Simulation summary

[PET-OMAD-S (machine-learned potential)] CsBaBi in P4/nmm: V/N = 53.2 Å³/atom
[DFT (r2SCAN)] chalcopyrite CuBSe2 in I-42d, #122: V/N = 16.9 Å³/atom
[PET-MAD-S 1.6 (machine-learned potential)] C1 Nb1 Sn1 W1 in P-6m2, #187: V/N = 15.2 Å³/atom
[PET-OMAD-S (machine-learned potential)] ordered Hg0.5Zn0.5Se in P6_3mc, #186: V/N = 25.4 Å³/atom
[DFT (PBEsol)] chalcopyrite ZnSnP2 in I-42d, #122: V/N = 22.3 Å³/atom
[DFT (PBEsol)] C1 Ga1 Hf2 in P6_3/mmc, #194: V/N = 15.9 Å³/atom
[DFT (PBEsol)] Fe2 Na1 S4 Tl1 in C2, #5: V/N = 21.0 Å³/atom
[DFT (PBEsol)] Ag1 C1 Sc2 in R-3m, #166: V/N = 16.6 Å³/atom
[DFT (r2SCAN)] Al1 Ba4 Ga1 In2 O10 in Imm2, #44: V/N = 15.5 Å³/atom
[DFT (PBEsol)] Ga2 S1 Sb1 in C2/m, #12: V/N = 20.3 Å³/atom
[rVV10] P in P2/m, #10, -0.5% uniaxial deformation along [010]: V/N = 20.8 Å³/atom [observed: unstrained P (Cmce): volume = 19.03 Å³/atom (293 K, diffraction)]
[MACE-MPA-0 (machine-learned potential)] Cd3 Mg2 S4 Se1 in R3m, #160, under biaxial strain of -0.75% in the (10-10) plane: V/N = 25.6 Å³/atom